Simulation summary

Zr2NiAl [Pmm2]
functional: optB86b-vdW
density of electronic states g(E) within roughly 0.2 eV on either side of the Fermi level: 1.028 states/eV per atom
mean Fermi velocity ⟨v_F⟩: 1.926 10⁵ m/s

Al₂Mg₂S₃Te₂ [P3̄m1], -0.8% equibiaxial strain in (0001)
functional: rVV10
energy difference ΔE with respect to the unstrained lattice: 1.084 meV atom⁻¹
direction-averaged in-plane stress σ_ip (positive for tension): -0.894 GPa

CoRu₃ [C2/m]
functional: MACE-MPA-0 (machine-learned potential)
remark: without LO-TO splitting
highest phonon wavenumber at q = 0 (without LO–TO splitting): 180 cm⁻¹

C₂InKO₆ [R3̄], +1.6% equibiaxial strain in (0001)
functional: G0W0+BSE
ground-state direct-exciton binding energy: 1.792 eV
lowest dipole-allowed exciton energy: 6.754 eV
refractive index at 589 nm including excitonic effects: 1.638

Co₂PdPt₅ [I4/mmm]
functional: optB86b-vdW
net magnetic moment μ: 0.72 Bohr magnetons per atom

BaLi₂P₂ [I4/mmm]
functional: DFT-PBEsol
elastic constant C44: 48.86 GPa
Poisson's ratio ν_H in the Hill approximation: 0.156
polycrystalline P-wave velocity: 5.322 km s⁻¹
v_t (polycrystal): 3.398 km s⁻¹
elastic Debye temperature θ_D: 414.4 K

Ni₂RhTa [P4/mmm]
functional: hybrid DFT (HSE06)
density of electronic states g(E) within roughly 0.2 eV on either side of the Fermi level: 0.180 states/eV per atom
mean Fermi velocity ⟨v_F⟩: 4.224 10⁵ m/s

Ta₃TiW₂ [P3m1]
functional: DFT (r2SCAN)
theoretical band gap E_g: 0.00 eV

vacancy-ordered double perovskite Rb2SnCl6 [Fm-3m]
functional: DFT (r2SCAN)
theoretical minimum vertical band gap: 3.058 eV
measured: optical gap = 4.42 eV (powder, diffuse reflectance)

CdLiO₂Rb [C2/m]
functional: MACE-MPA-0+D3(BJ) (machine-learned potential)
remark: without LO-TO splitting
highest phonon wavenumber at q = 0 (without LO–TO splitting): 481 cm⁻¹

AgAsAuCs₄P [Cm]
functional: DFT-PBEsol
polycrystalline P-wave velocity: 2.224 km s⁻¹
v_t (polycrystal): 1.101 km s⁻¹
elastic Debye temperature θ_D: 113.6 K

O₅SeTi₆ [P6̄2m], -2% equibiaxial strain in (101̄0)
functional: CHGNet 0.3.0 (machine-learned potential)
remark: without LO-TO splitting
highest phonon wavenumber at q = 0 (without LO–TO splitting): 417 cm⁻¹

AlP [P4₂/mnm], uniaxial [001] strain of -3%
functional: GFN1-xTB (tight binding)
V/N: 22.2 Å3/atom

TaNbV3 [Cm], at 12 GPa
functional: hybrid DFT (HSE06)
V/N: 14.3 Å3/atom

BaCd₃Pt [I4mm], in the unit cell of BaPtIn₃
functional: TM
theoretical band gap E_g: 0.00 eV

rutile O₂V, P = 10 GPa
functional: r2SCAN+SOC
net magnetic moment μ: 0.33 Bohr magnetons per atom